Calculated properties

Compound  Space group  Case  expt.  Method  Remark  Magnetic moment [μB/atom]
FeCoB<sub>2</sub>  Imm2, no. 44  on the lattice of FeRuB2  -  HISS  -  0.75
CaRu<sub>2</sub>S<sub>2</sub>O<sub>4</sub>  C2, no. 5  -  -  LDA  -  0.00
VSnO<sub>4</sub>  Cmmm, no. 65  -  -  r²SCAN  -  0.17
2H-vanadium(IV) telluride  -  -  -  vdW-DF2  -  0.34
Pd4Ni  I4/mmm  +2% uniaxial strain along [110]  -  r²SCAN  -  0.47
Ni<sub>3</sub>In  P6<sub>3</sub>/mmc, no. 194  -1.6% uniaxial strain along [1-100]  -  LDA  -  0.12
YTiAg<sub>4</sub>  Cmmm, no. 65  on the lattice of YScAg4  -  GGA-PBEsol  -  0.13
Zr<sub>2</sub>Ta<sub>2</sub>CoIrSi<sub>4</sub>  C222, no. 21  -  -  LDA  -  0.09
manganese(IV) oxide  Pnnm, no. 58  at 4.5 GPa  -  HSE  doubtful  1.00
RhNi<sub>2</sub>Sn  P4/mmm, no. 123  -  -  r2SCAN+rVV10  -  0.25
PtNi<sub>3</sub>  R-3m, no. 166  +1.5% shear strain between [1-100] and [0001]  unstrained Ni0.75Pt0.25 (alloy): saturation moment per atom = 0.44 μB  r²SCAN  -  0.65
hcp cobalt metal  -  +2% uniaxial strain along [1-100]  unstrained Co (P63/mmc): saturation moment per atom = 1.72 μB (extrapolated to 0 K)  mBEEF  -  1.72
Heusler TiCo2Al  Fm-3m  +2.4% biaxial strain in the (001) plane  unstrained TiCo2Al (Fm-3m): saturation moment per atom = 0.1875 μB (5 K, SQUID magnetometry)  BLYP  -  0.25
FeCu4S4  I-42m  -  -  HISS  -  0.44
Ca<sub>2</sub>Rh<sub>3</sub>  Immm, no. 71  -  -  r2SCAN+rVV10  -  0.28
Ti<sub>2</sub>NiGa  P4/mmm, no. 123  on the lattice of Sc2NiGa  -  PBEsol+SOC  -  0.28